First-principles data

At the PBE level, CrMnP$_{2}$ [P$\bar{3}$m1] (on the lattice of CrMnAs2) shows a density of electronic states g(E) within roughly 0.2 eV on either side of the Fermi level of 0.639 states/eV per atom, an average Fermi velocity of 3.571 10⁵ m/s, a spin polarization near the Fermi level of 14.66 % and a largest atomic spin magnetic moment of 2.948 Bohr magnetons.

Experimentally, SnI4 (Pa-3) has a volume of 46.07 Å³/atom (diffraction). According to PBEsol+D3(BJ), SnI$_{4}$ [P2/c] has a V/N of 36.0 Å³ per atom.